Crystal  Space group  Method  Remark  Result  experiment
orthorhombic As3Ba3OTa  No. 62  HSE06  -  calculated minimum vertical gap between the valence and conduction bands 1.68 eV  -
hexagonal Ba2CrO6Sb  No. 194  HSE06  -  calculated minimum vertical gap between the valence and conduction bands 2.10 eV  -
trigonal BiSiTe3  No. 162  HSE06  -  calculated minimum vertical gap between the valence and conduction bands 1.28 eV; bandgap calculated with spin–orbit coupling (SOC) 0.37 eV  BiSiTe3 (R-3): band gap = 0.25 eV (infrared absorption edge)
monoclinic Cd2HgTe3  No. 9  HSE06  -  calculated minimum vertical gap between the valence and conduction bands 1.01 eV; bandgap calculated with spin–orbit coupling (SOC) 0.71 eV  -
rhombohedral B2GeMgO6  No. 148  r²SCAN+U  -  calculated minimum vertical gap between the valence and conduction bands 5.53 eV; bandgap calculated with spin–orbit coupling (SOC) 5.39 eV  -
orthorhombic CsDyO8W2  No. 49  HSE06  4f levels left out  calculated minimum vertical gap between the valence and conduction bands 5.74 eV; bandgap calculated with spin–orbit coupling (SOC) 5.69 eV  -
Sc3MoN4  P2/c  HSE06  -  calculated minimum vertical gap between the valence and conduction bands 1.45 eV; bandgap calculated with spin–orbit coupling (SOC) 1.26 eV; mass density 5.49 g/cm3; E_hull (compound itself excluded from the hull) -11 meV atom⁻¹  -
tetragonal O6Rh2U  No. 136  HSE06  -  calculated minimum vertical gap between the valence and conduction bands 2.19 eV; bandgap calculated with spin–orbit coupling (SOC) 1.95 eV  -